Calculations on AgInSnS4 (space group Imma) with r2SCAN meta-GGA yield a cell volume per atom of 22.6 Å³/atom.
Calculations on SbSeI (space group Pnma, no. 62) with an independent-particle absorption spectrum (r2SCAN+D4, shifted to HSE06's gap) (remark: by direct transitions alone, 0.11 eV above the indirect gap) yield a photon energy at which the absorption coefficient reaches 1 μm⁻¹ of 2.12 eV.
Calculations on ilmenite-type CaSnO3 (carriers: electrons) with PBEsol, with HSE06's band energies yield an electron mobility μe along the most favorable axis, from full electron–phonon matrix elements of 160 cm² V⁻¹ s⁻¹, a μn in the basal plane of a hexagonal, trigonal or tetragonal structure of 160 cm² V⁻¹ s⁻¹, an electron mobility along the c axis of a tetragonal, trigonal or hexagonal crystal of 120 cm² V⁻¹ s⁻¹, an electron weighted mobility μw (mobility × DOS mass^(3/2)) of 35 cm² V⁻¹ s⁻¹, an electron momentum scattering time of 33 fs and a share of electron resistivity from LA and TA phonon scattering (nearest 5%) of 0.0 %.
With DFT-LDA, we obtain for B19 AuCd (space group Pmma) a formation energy from the elements of -0.20 eV atom⁻¹. In the lab, AuCd (Pm-3m) shows a formation enthalpy of -37.8 kJ/mol, or -0.196 eV/atom.
With r2SCAN meta-GGA, we obtain for CdGeP2 (space group Pna21, no. 33) a formation energy from the elements of -0.17 eV atom⁻¹. Experimentally, CdGeP2 (I-42d) has a formation enthalpy of -97.2 kJ/mol, or -0.252 eV/atom.
With DD-r2SCANH with spin-orbit coupling, we obtain for Cs2HgS2 (space group Pbam, no. 55) a DD-r²SCANH Eg(min. direct) − Eg(fundamental) of 0.07 eV.
Calculations on perovskite KMgH3 with the Bethe-Salpeter equation (on r2SCAN's bands) yield a BSE binding energy of the lowest singlet exciton of 0.765 eV, an energy offset ΔE of the lowest optically bright exciton from the lowest singlet state of 0.000 meV, a total oscillator strength f_tot of the first bright exciton of 43.03 per nm³, a f_osc (first bright exciton, optimal polarization) of 43.0 per nm³ and a singlet–triplet energy gap ΔEST of 597.3 meV.
Calculations on LuReB4 (space group Cmmm) with DFT (PBEsol) yield a cell volume per atom of 9.8 Å³/atom.
With r2SCAN meta-GGA, we obtain for Lu3InO6 (space group R-3, no. 148) a m*_DOS,e of 0.40 mₑ, a smallest principal value of the conduction-band effective mass tensor of 0.40 mₑ, a heaviest principal electron mass of 0.43 mₑ, an energy separation to the next conduction band at the CBM of 1.83 eV, a hole DOS mass of 9.57 mₑ and a minimum eigenvalue of the hole effective-mass tensor of 3.31 mₑ.
With r2SCAN meta-GGA, we obtain for Mo2FeB2 (space group P4/mbm, no. 127) a formation energy from the elements of -0.45 eV atom⁻¹.
Calculations on BaSiO3 (space group P212121) with r2SCAN meta-GGA yield a cell volume per atom of 16.1 Å³/atom.
With r2SCAN+rVV10, we obtain for MoTeO5 (space group P21, no. 4) (without spin polarization) a calculated band gap of 2.49 eV.
With HSE06 hybrid DFT, we obtain for Ba3Sc2WO9 (space group P-3m1, no. 164) a cell volume per atom of 13.9 Å³/atom.
With r2SCAN+rVV10, from the optical spectrum, we obtain for LiSrBiTe (space group P4/nmm, no. 129) an intraband plasma frequency of 4.72 eV.
Calculations on CoInO3 (space group R3c, no. 161) (without spin polarization) with r2SCAN+U yield a cell volume per atom of 10.2 Å³/atom.
Calculations on Li4Pt3Si (space group R32, no. 155) with r2SCAN+rVV10 yield a largest principal plasma frequency of 3.11 eV and a plasma frequency anisotropy (ωp,max − ωp,min) of 0.00 eV.
Calculations on DySCl (space group Pmmn, no. 59) with r2SCAN+D4 yield a volumetric mass density of 4.77 g/cm^3 and a signed distance to the hull of all other phases (positive above) of 15 meV per atom.
With r2SCAN meta-GGA, we obtain for fluorite-type CoSi2 (space group Fm-3m, no. 225) a bulk resistivity at room temperature of 9.0 μΩ·cm. Experiment gives it a resistivity of 15 μΩ cm (fluorite, 298 K, approximate).
Calculations on NbSbO4 (space group Pna21) with r2SCAN with independent particles and HSE06's gap, at 589 nm yield a birefringence at 589 nm (if below the direct band gap) of 0.044 and a refractive index n at 589 nm (below the direct band gap) of 2.41.
Calculations on RbKAu2 (space group R-3m) with r2SCAN meta-GGA yield a cell volume per atom of 39.4 Å³/atom.
Calculations on LiVO3 (space group C2/m) with r2SCAN+rVV10 yield a lowest optical phonon frequency at Γ of 115 1/cm and a highest zone-centre vibrational frequency including the LO shift of 1019 1/cm.
Calculations on DyBiThO2 (space group P4/nmm, no. 129) with r2SCAN meta-GGA (remark: 4f moments left out) yield a magnetic moment of 0.00 μB/atom.
Calculations on CaNiGeN (space group P4/nmm, no. 129) with r2SCAN meta-GGA yield a ħω_p (r²SCAN) of 3.35 eV, a r2SCAN resistivity of a square wire of width 8 nm at 300 K of 35.5 μΩ·cm, an electrical resistivity due to phonon scattering at 77 K, calculated with Ziman's formula and the r2SCAN functional of 3.76 μΩ·cm, a relative temperature coefficient of the electron-phonon resistivity, d(ln ρ)/dT, at 300 K of 0.39 % per K, a Drude relaxation time at 300 K (r2SCAN) of 14.4 fs and a ratio of the largest to the smallest principal resistivity calculated with r2SCAN of 2.84.
With PBEsol, with the gap widened to HSE06's, we obtain for hexagonal La2O3 (space group P-3m1) (carriers: both) an ε∞ (scissor-corrected to the HSE06 gap) of 4.2 and a static dielectric constant with the band gap corrected to the HSE06 value of 28.4.
With r2SCAN meta-GGA, we obtain for Ga3Te4Cl (space group Cm) an ε∞ (r2SCAN) of 7.54.
With DFT (PBEsol), we obtain for CaLaSi2H2 (space group Amm2) a volumetric mass density of 3.97 g/cm^3 and a density of states at the Fermi energy of 0.23 per eV per atom.
With DD-r2SCANH with spin-orbit coupling, we obtain for Cs2HgF4 (space group I4/mmm) a calculated band gap of 6.21 eV.
Calculations on Li2(NH2)Br (space group Cmm2, no. 35) with HSE06+D3 yield a cell volume per atom of 11.9 Å³/atom.
With rev-vdW-DF2, we obtain for CdZnOF2 (space group Cc) a volumetric mass density of 5.72 g/cm^3 and a signed distance to the hull of all other phases (positive above) of 110 meV per atom.
Calculations on Au5Cd (space group C2/m) with r2SCAN meta-GGA yield a magnetic moment of 0.00 μB/atom.
With HSE06 hybrid DFT, we obtain for Ag2WO4 (space group P1) a calculated smallest direct band-gap energy Eg,dir of 3.04 eV. In experiments on Ag2WO4 (Fd-3m), the band gap is 3.21 eV (powder, diffuse reflectance).
Calculations on Mg2PdPt (space group P4/mmm) with r2SCAN meta-GGA yield a formation energy from the elements of -0.82 eV atom⁻¹.